DFT-r2SCAN run on MnCr3Ga4 [P4/mmm] finished: density of electronic states g(E) within roughly 0.2 eV on either side of the Fermi level = 0.407 states/eV per atom, spin polarization near the Fermi level = -39.89 %, maximum local spin moment = 2.785 μB
rev-vdW-DF2 run on N [Immm, #71] finished: computed minimum direct band gap = 7.301 eV [measured: N2 (Pa-3): optical gap 8.5 eV (film, 6 K, VUV absorption)]
DFT-PBEsol run on Y2AsBi [P4/mmm, #123] finished: density of electronic states g(E) within roughly 0.2 eV on either side of the Fermi level = 0.119 states/eV per atom, Voigt–Reuss–Hill shear modulus = 42.49 GPa, VRH-averaged elastic modulus E = 105.9 GPa, stiffness matrix element C11 = 123.2 GPa, stiffness matrix element C12 = 65.39 GPa, stiffness matrix element C13 = 19.33 GPa
DFT-HSE06 run on AlMo5 [Cmmm, #65], -1.5% biaxial strain in the (010) plane finished: density of electronic states g(E) within roughly 0.2 eV on either side of the Fermi level = 0.620 states/eV per atom, elastic strain energy = 7.493 meV/atom, mean in-plane normal stress in the tension-positive convention = -5.312 GPa
DFT-PBEsol run on AuNi3Sn3 [Cm] finished: density of electronic states g(E) within roughly 0.2 eV on either side of the Fermi level = 0.460 states/eV per atom
DFT-PBEsol run on Nb2RuCo3 [R-3m, #166] finished: volume per atom = 13.0 A^3/atom
PBEsol+SOC run on Ni5Co2Sn [I4/mmm, #139] finished: density of electronic states g(E) within roughly 0.2 eV on either side of the Fermi level = 1.033 states/eV per atom, maximum local spin moment = 1.670 μB, largest magnitude of the atomic orbital moment μ_L = 0.082 μB
N12 run on Bi2O2Se [Immm], on the lattice of Bi2O2S finished: strong-absorption onset (α = 10 μm⁻¹) = 1.841 eV, reflectivity R(λ = 589 nm) = 40.65 %, optical constant n at 589 nm = 4.375, Im(ñ) at 589 nm = 0.772, optical constant n at 193 nm = 1.129, Im(ñ) at 193 nm = 2.070
DFT-PBEsol run on CsMg4SbP2 [P4/mmm] finished: computed band gap E_g = 0.93 eV
r2SCAN+rVV10 run on Ni2GaSnAl [P2/m] finished: volume per atom = 14.8 A^3/atom
rev-vdW-DF2 run on AsS [P63mc] finished: formation enthalpy = 0.30 eV atom⁻¹ [measured: AsS (realgar (β)): formation enthalpy -33.6 kJ/mol (298 K)]
DFT-PBEsol run on HfZrIr2Co2In2 [P-4m2, #115], -0.8% biaxial strain in the (001) plane (remark: doubtful) finished: elastic strain energy = 1.405 meV/atom
DFT (LDA) run on SnMoSe4 [Cm, #8], at 2 GPa finished: volume per atom = 20.9 A^3/atom
HSE06+D3(BJ) run on CBrN [I4mm] (remark: doubtful) finished: hole eff. mass (directional harmonic avg.) = 1.524 m0
rev-vdW-DF2 run on HfTiAsSb [P3m1, #156], P3m1 order with 38% unlike pairs finished: density of electronic states g(E) within roughly 0.4 eV on either side of the Fermi level = 0.512 states/eV per atom
PET-OMAD-S (machine-learned potential) run on ScAuHg [P4/mmm, #123] (remark: without LO-TO splitting) finished: maximum zone-center phonon frequency (no LO-TO splitting) = 231 cm-1